First-principles data

tetragonal Ti₄N₂O₅ (#108); DFT-PBEsol; volume: 9.6 Å³/atom
D022 niobium trialuminide, under biaxial strain of -1% in the (110) plane; PET-OMAD-S (machine-learned potential); volume: 15.4 Å³/atom
hexagonal Mo₃Ni₂O₈ (#186), under biaxial strain of +2% in the (0001) plane; DFT-PBEsol (remark: doubtful: this method may have relaxed the cell to another structure than the given one); volume: 11.2 Å³/atom
monoclinic AlBa₂GeP (#11); DFT (LDA); volume: 30.5 Å³/atom
orthorhombic PtCoRuTa (#47); BEEF-vdW; volume: 14.3 Å³/atom
monoclinic RhMn₂Se₄ (#12), parallel spins; AM05; volume: 18.2 Å³/atom
orthorhombic Mg₃Cu₂Mn₃ (#71); DFT-PBEsol; volume: 15.0 Å³/atom
monoclinic Cu₇Au₃ (#12), under uniaxial strain of -1.2% in the [100] direction; DFT-r2SCAN; volume: 13.3 Å³/atom
monoclinic Zr₃Sr₂O₈ (#12), at 8 GPa; SevenNet-0+D3(BJ) (machine-learned potential); volume: 14.5 Å³/atom
SnSiO4 (P321); rigid-ion Morse (force field); volume: 20.6 Å³/atom
cubic Al₂NiPt (#225); MS-PBEl; volume: 13.2 Å³/atom
trigonal Ga₂In₄Te₃Se₃ (#156), under biaxial strain of -2.4% in the (0001) plane; rev-vdW-DF2; volume: 30.2 Å³/atom
PtIrGeSi (Pm), +0.75% biaxial strain in the (010) plane; DFT-PBEsol; volume: 15.2 Å³/atom
orthorhombic AlCdBr₅ (#71); TM; volume: 29.7 Å³/atom
triclinic AuNaI₆ (#2); r2SCAN+SOC; volume: 45.3 Å³/atom
tetragonal LiO₂Br (#138), under biaxial strain of +2.4% in the (001) plane; r2SCAN+D3(BJ); volume: 14.0 Å³/atom
hexagonal InPt₂ (#194); OFR2; volume: 16.7 Å³/atom
monoclinic W₆Mo (#12), at 3 GPa; DFT-r2SCAN; volume: 15.8 Å³/atom
monoclinic Bi₄CrTe₇ (#12), under biaxial strain of +0.8% in the (010) plane; DFT-PBEsol; volume: 32.2 Å³/atom
tetragonal Ag₂InSb (#123); PET-OMAD-S (machine-learned potential); volume: 22.8 Å³/atom
C6H8N2O2 (P21/c), at 0.5 GPa; HSE06+D3; volume: 8.3 Å³/atom [expt.: C6H8N2O2 (P21/c) at ambient pressure: volume 8.64 Å³/atom (173 K, diffraction)]
monoclinic Cu₃Ni₆Ru₄Co₂ (#12), under uniaxial strain of -2.25% in the [010] direction; PET-OMat-S (machine-learned potential); volume: 11.7 Å³/atom
hexagonal Cu₂Ba₂PAs (#187), under biaxial strain of -1.5% in the (101̄0) plane; DFT-r2SCAN; volume: 23.7 Å³/atom
tetragonal ZnHg₂Mg₂Te₅ (#119); MACE-MPA-0 (machine-learned potential); volume: 34.7 Å³/atom
monoclinic Al₅Pt₂Ti (#10); HSE12s; volume: 15.0 Å³/atom
cubic ReMnSr₂O₆ (#225), at 4 GPa; DFT-r2SCAN (remark: doubtful); volume: 11.9 Å³/atom
B2 TaRu (Pm-3m), at 1.5 GPa; DFT (LDA); volume: 15.1 Å³/atom [expt.: TaRu (Pm-3m) at ambient pressure: volume 16.19 Å³/atom (diffraction)]
Mg3STe2 (Imm2); vdW-DF2; volume: 31.2 Å³/atom
3C-silicon carbide (#216); AM05; volume: 10.3 Å³/atom [expt.: volume 10.35 Å³/atom (diffraction)]
Th2NAsO (Cm); DFT-PBEsol; volume: 19.4 Å³/atom
B11 AgTi (#129), under uniaxial strain of -1.6% in the [110] direction; DFT-PBEsol; volume: 16.6 Å³/atom [expt.: unstrained AgTi (P4/mmm): volume 17.17 Å³/atom (diffraction)]
trigonal TiTa₂Si₃C₆ (#156), under biaxial strain of +2% in the (112̄0) plane; DFT-HSE06; volume: 12.3 Å³/atom